Calculated properties

| compound | space group | case | method | theoretical energy gap [eV] | experimental value |
|---|---|---|---|---|---|
| Nb<sub>4</sub>CN<sub>3</sub> | P3m1, #156 | - | DFT (PBE) | 0.00 | - |
| MnFe | Pm-3m, #221 | under uniaxial strain of -1.5% in the [111] direction | DFT-LDA | 0.00 | - |
| MgCdPI | P3m1 | +0.5% biaxial strain in the (0001) plane | PBEsol+D3(BJ) | 0.60 | - |
| iodine trifluoride (IF<sub>3</sub>) | Cmc2<sub>1</sub>, #36 | - | rev-vdW-DF2 | 1.81 | - |
| wurtzite indium phosphide | P6<sub>3</sub>mc, #186 | - | r²SCANh | 1.68 | InP (P63mc): band gap = 1.42 eV (nanostructure, 300 K, photoluminescence) |
| PbGe<sub>7</sub> | P3m1, #156 | under uniaxial strain of +1.2% in the [1-100] direction | r2SCAN meta-GGA | 0.00 | - |
| ordered HfSn<sub>0.5</sub>Si<sub>0.5</sub>O<sub>4</sub> | I-4m2, #119 | biaxially strained by -1.5% in the (110) plane | DFT (PBE) | 3.78 | - |
| gallium(II) sulfide (GaS) | - | atomically thin sheet | HSE03 | 3.09 | - |
| Hf<sub>3</sub>SnO<sub>8</sub> | P-4m2, #115 | - | GW (G₀W₀@PBE) | 4.00 | - |
| w-BN | P63mc | +3% uniaxial strain along [0001], other dimensions held | HSE06@PBE | 6.51 | unstrained BN (phase not stated): band gap = 6.0 eV (indirect) |
| TiMoSi<sub>2</sub> | P2<sub>1</sub>/m, #11 | under uniaxial strain of -1.2% in the [001] direction | DFT (PBEsol) | 0.00 | - |
| double perovskite Sr2AlTaO6 | Fm-3m | - | HSE06 hybrid DFT | 5.08 | - |